At the GW (G0W0@r²SCAN) level, BiSeBr (Pnma) shows a theoretical min. direct gap of 2.60 eV, a spectral weight of the quasiparticle peak at the VBM of 0.77, a quasi-particle pole strength at the conduction band bottom of 0.79, a theoretical band-gap energy (incl. SOC) of 1.75 eV and a theoretical lowest direct energy gap with spin–orbit effects of 1.79 eV. When it is measured, the optical gap is 1.54 eV (light polarised E perpendicular to c). When BiSeBr (Pnma) is measured, the smallest direct gap is 1.54 eV (film, room-temperature photoluminescence peak).
According to DFT (r2SCAN), the Ca-Mg-Ag-Sn compound CaMg2Ag2Sn2 (R-3m) has an abs(C_Q) for Mg of 1.59 MHz, a maximum magnesium nuclear quadrupole resonance (NQR) frequency of 0.477 MHz, a V_zz(Ag) of 6.85 ×10²¹ V/m² and a silver electric field gradient (EFG) asymmetry parameter of 0.00.
At the DFT (r2SCAN) level, the Y-Mg-In compound Y2Mg3In3 (Pmmm) shows an ε″ (interband, 3 eV) of 11 and an ε″ (interband, 5 eV) of 6.9.
According to DFT (r2SCAN), sanguite (KCuCl3) (P21/c) has a theoretical electronic band gap of 1.3 eV.
According to DFT (r2SCAN), yttrium cobalt germanide (Y3Co2Ge7) (Cmmm) has a small-sphere absorption in water over the 400–700 nm range of 12 μm²/μm³ and a small-sphere absorption in water over the 700–1350 nm range of 5.3 μm²/μm³.
At the hybrid DFT (HSE06) level, calcium lanthanum yttrium telluride (Ca2La3YTe6) (C2/m) shows a theoretical electronic band gap of 0.0 eV.
According to DFT (r2SCAN), hafnium molybdenum nitride (HfMoN) (P4/nmm) has an abs(C_Q) for Mo of 1.60 MHz, a maximum molybdenum nuclear quadrupole resonance (NQR) frequency of 0.480 MHz, a V_zz(N) of 1.42 ×10²¹ V/m², a nitrogen electric field gradient (EFG) asymmetry parameter of 0.00, an abs(C_Q) for N of 0.701 MHz and a maximum nitrogen nuclear quadrupole resonance (NQR) frequency of 0.526 MHz.
According to DFT (r2SCAN), Ca7MgZn2 (I4/mmm) has a resistivity × MFP, worst axis of 39.1 ×10⁻¹⁶ Ω m² and a charge-current spin polarization P_j of -47 %.
According to DFT (r2SCAN), Sc3Zn4Ge4 (C2/m) has a resistivity × MFP, worst axis of 30.2 ×10⁻¹⁶ Ω m².
At the DFT (r2SCAN) level, titanium niobium gallium nitride (Ti3NbGa2N2) (P3m1) shows a d_NN(Ti–N) of 2.05 Å, a d_NN(Nb–N) of 2.19 Å and a d_NN(Ti–Ga) of 2.77 Å.
At the r²SCAN+rVV10 level, thallium lead neptunium chloride (TlPbNpCl6) (P-31c) shows a total magnetic moment per atom of 0.4 Bohr magnetons per atom.
According to DFT (r2SCAN), calcium platinum boride (CaPt6B2) (P6/mmm) has a modulus of rigidity (G) of 48.6 GPa, a modulus of elasticity of 134 GPa, a Poisson's ratio σ of 0.38, a density of 13.9 g/cm3, a bulk modulus of 179 GPa and a universal elastic anisotropy index of 4.5.